strontium titanium trioxide (R3m, #160)
functional: rigid-ion Morse (force field)
remark: doubtful
V/N: 12.1 Å3/atom
experiment: SrTiO3 (Pm-3m): volume = 11.85 Å³/atom (diffraction)

SnSi2O6 (C2)
functional: rev-vdW-DF2
computed minimum vertical band gap: 3.491 eV

3C-carborundum
functional: MACE-MPA-0 (machine-learned potential)
Vickers hardness (empirical model): 24.01 GPa
polycrystalline longitudinal elastic wave velocity v_l: 11.66 km s⁻¹
transverse elastic wave velocity in the polycrystal: 7.099 km s⁻¹
Debye temperature from elastic constants: 1064 K
experiment: Vickers hardness = 2500 kgf/mm² (β, pressureless-sintered dense commercial ceramic), longitudinal speed of sound = 11.2 km/s (cubic), Debye temperature = 1200 K (3C); SiC (phase not stated): transverse speed of sound = 7.54 km/s (ceramic, armour-grade tile, density 3.152 g/cm3, ultrasonic)

Ti₂N₂O (I4/mmm, #139)
functional: r²SCAN
remark: doubtful
effective mass of electrons: 0.31 m₀